Q: What does LDA give for rhombohedral Li2 Nb1 O6 Ta1 (R3) (+3.6% uniaxial deformation along [0001])?
A: The calculated direct band gap is 3.327 eV.

Task: estimate the PBEsol result for monoclinic Ga1 In1 N1 Sb1 (Pm).
Answer: avg. NN distance at the N site (4 neighbors) 2.167 Å

Q: What does r2SCAN+D3(BJ) give for cubic Br4 Sn1 (P-43m)?
A: The atomic volume is 36 Å³ per atom.
When Br4 Sn1 (P21/c) is measured, the volume is 38.96 Å³/atom (diffraction).

Q: What does PBE give for monoclinic Cd1 Mg1 O4 Zn2 (Pm) (+3% equibiaxial strain in (100), other strain components zero)?
A: The calculated direct band gap is 0.700 eV.

Task: estimate the HSE06@PBE result for tetragonal K1 La1 O6 Sn2 (P4/mmm) (+1.5% equibiaxial strain in (110), other strain components zero).
Answer: calculated band gap Eg 3.1 eV

Q: What does PBE give for TiGeO4 (Cmmm) (on the lattice of SnGeO4) (remark: without LO-TO splitting)?
A: The highest Γ-point phonon frequency is 680 cm⁻¹.

Q: What does HSE06@PBE give for monoclinic Mg1 N4 Si2 Zn1 (P21)?
A: The calculated direct band gap is 5.312 eV.

Q: What does LDA give for rhombohedral Si7 Sn3 (R3m) ((0001) biaxial strain, ε = -2.4%)?
A: The calculated band gap Eg is 0.0 eV.

Task: estimate the PBE result for trigonal Hf1 Se1 Te1 (P3m1) (+3% uniaxial deformation along [1-100]).
Answer: density of states within about 0.2 eV of the Fermi energy 0.163 states/eV per atom and ⟨vF⟩ 3.701 10⁵ m/s

Q: What does HSE06 give for tetragonal Ba2 Hf1 O6 Pb1 (P4/mmm)?
A: The calculated band gap Eg is 1.6 eV.

Q: What does PBE give for cubic Nb1 Pt1 Si1 (F-43m) (P = 16 GPa)?
A: The a is 5.850 Å, the mass per unit volume is 10.49 g/cm³, the average nearest-neighbour interatomic distance is 2.533 Å and the avg. NN distance at the Nb site (4 neighbors) is 2.533 Å.

Q: What does GFN1-xTB (tight binding) give for wurtzite AlAs (P63mc) (on the lattice of GaAs)?
A: The modulus of rigidity (Hill average) is 25.59 GPa, the aggregate Young's modulus Y (VRH) is 61.42 GPa, the elastic stiffness constant C11 is 71.12 GPa, the elastic stiffness constant C12 is 19.25 GPa, the elastic stiffness constant C13 is 9.87 GPa and the elastic stiffness constant C33 is 87.39 GPa.
Measurements on unstrained AlAs (F-43m) find a shear modulus of 42.4 GPa and a Young's modulus of 116 GPa.

Q: What does PBE+SOC give for rock-salt YAs (Fm-3m)?
A: The density of states within about 0.2 eV of the Fermi energy is 0.110 states/eV per atom.

Q: What does PBEsol give for rhombohedral Hf3 N5 Zr2 (R-3m) ((0001) biaxial strain, ε = -2.25%)?
A: The strain along the (0001) plane normal is 2.004 %.

Q: What does LDA give for cubic Cd1 Ga2 O4 (Fd-3m) (at the lattice parameters of CdIn2O4) (remark: doubtful)?
A: The directionally averaged hole effective mass (harmonic mean) is 1.753 m₀.

Q: What does LDA give for orthorhombic Al1 As8 B7 (Imm2) (remark: doubtful)?
A: The density of states within about 0.4 eV of the Fermi energy is 0.057 states/eV per atom.

Task: estimate the PBE result for rhombohedral Fe3 Ga4 Pd7 (R3).
Answer: maximum local spin moment 3.040 μB

Q: What does PBEsol give for matlockite (PbFCl) (-1.5% uniaxial deformation along [001])?
A: The atomic volume is 20 Å³ per atom.
When unstrained PbFCl (P4/nmm) is measured, the volume is 20.32 Å³/atom (diffraction).

Task: estimate the PBE result for trigonal Al1 N3 Sc2 (P-3m1).
Answer: electron effective mass 0.31 m₀

Q: What does MACE-MPA-0 (machine-learned potential) give for tetragonal Ru2 Ti1 W1 (P4/mmm) (remark: without LO-TO splitting)?
A: The highest Γ-point phonon frequency is 271 cm⁻¹.

Q: What does r2SCAN give for trigonal As3 Ga4 P1 (P3m1)?
A: The atomic volume is 22 Å³ per atom.

Q: What does PBE give for trigonal Ba3 Nb2 O9 Sr1 (P-3m1) ([1-100]–[11-20] shear strain: +4.5%)?
A: The average nearest-neighbour interatomic distance is 2.167 Å, the shortest bond length from Ba to its first coordination sphere is 2.779 Å and the first-shell Ba bond distance (max.) is 3.075 Å.

Task: estimate the PBE result for orthorhombic Hf3 Si1 Zr4 (Pmm2).
Answer: atomic volume 22 Å³ per atom

Task: estimate the optB88-vdW result for MnCoAlSi (F-43m).
Answer: softest optical mode frequency at q = 0 (negative if unstable) 234.4 cm⁻¹